Calculated properties

Cs2LaNdSe4 [P2/m] by HSE06 (remark: 4f levels left out) => calculated band gap 2.72 eV
Ag7CuMnGa7O8S8 [P1] by HSE06 => calculated band gap 0.47 eV
ZrSiO4 [I41/amd] by DD-r2SCANH with spin-orbit coupling => calculated band gap 7.71 eV; vs measured: band gap = 7.1 eV (estimate from synchrotron-excited luminescence spectra)
MgSc2SnO6 [R-3] by HSE06 => calculated band gap 5.71 eV
K2Hg [P63/mmc] by HSE06 => calculated band gap 0.00 eV
AlTi15O32 [C2] by r2SCAN+U => calculated band gap 0.31 eV
ScZr5N8 [C2/m] by r2SCAN => calculated band gap 0.00 eV
AcBiO2Te [Cmcm] by r2SCAN+rVV10 => calculated band gap 1.37 eV
BiAsO4 [I41/a] by DD-RSH-CAM with spin-orbit coupling => calculated band gap 4.70 eV
AgPb2Nb3O10 [Imm2] by HSE06 => calculated band gap 2.60 eV
SrZn15S16 [Pc] by r2SCANh => calculated band gap 3.23 eV
Pd7SbAs2 [I4/mmm] by r2SCAN => calculated band gap 0.00 eV
NiIrGa3 [P3m1] by r2SCAN => calculated band gap 0.00 eV
In8Al4SbAs11 [Cm] by r2SCAN+rVV10 => calculated band gap 0.84 eV
ZnSc3InGa4TiO15 [P21] by DD-RSH-CAM with spin-orbit coupling => calculated band gap 5.65 eV
KMgAs [P4/nmm] by HSE06 => calculated band gap 1.99 eV